Computed values

Formula & Symmetry & System & Functional & Remark & Result & measured \\
\hline
RuCdTe$_{4}$ & P2/m & - & r²SCAN & - & density 7.10 g/cm³; energy above competing phases 215 meV/atom; cohesive energy 2.91 eV/atom; states at Fermi level 0.61 per eV per atom & - \\
TaGe2 & P6222 & - & DFT-LDA & - & formation energy -0.32 eV/atom & - \\
CuAlO2 & R-3m & no spin & r²SCAN & - & volume 9.2 Å³/atom & CuAlO2 (R-3m): volume = 10.04 Å³/atom (diffraction) \\
CdMgPo$_{2}$(01-18) surface & R3m & - & r²SCAN & - & surface energy 0.25 J/m2 & - \\
Co9Si4B2 & I-42m & - & r²SCAN & - & density 7.39 g/cm³; energy above competing phases -4 meV/atom; cohesive energy 5.25 eV/atom; states at Fermi level 0.28 per eV per atom & - \\
beta-gallium oxide & C2/m & point defect Mg$_{i}$ & a hydrogen-like model (on r2SCAN's band mass) & a hydrogen-like estimate & defect's donor level by DD-RSH-CAM, below the conduction-band bottom 0.03 eV; defect's deepest level by DD-RSH-CAM, from the nearer band edge 0.12 eV & - \\
Hf$_{15}$PdN$_{8}$ & Imm2 & - & r²SCAN & - & net magnetic moment 0.00 μB/atom & - \\
RhNbTa$_{4}$ & Cmmm & - & r²SCAN & - & bulk modulus 220 GPa & - \\
PtSc$_{3}$Si$_{3}$ & Pnma & - & r²SCAN & - & net magnetic moment 0.00 μB/atom & - \\
SnK$_{2}$S$_{2}$ & P2$_{1}$/c & - & HSE & - & calculated band gap 1.90 eV & - \\
CrScC$_{2}$(10-14) surface & P6$_{3}$/mmc & - & r²SCAN & - & surface energy 2.25 J/m2 & - \\
1T-vanadium disulfide & P-3m1 & - & r2SCAN+rVV10 & - & formation energy -1.04 eV/atom & - \\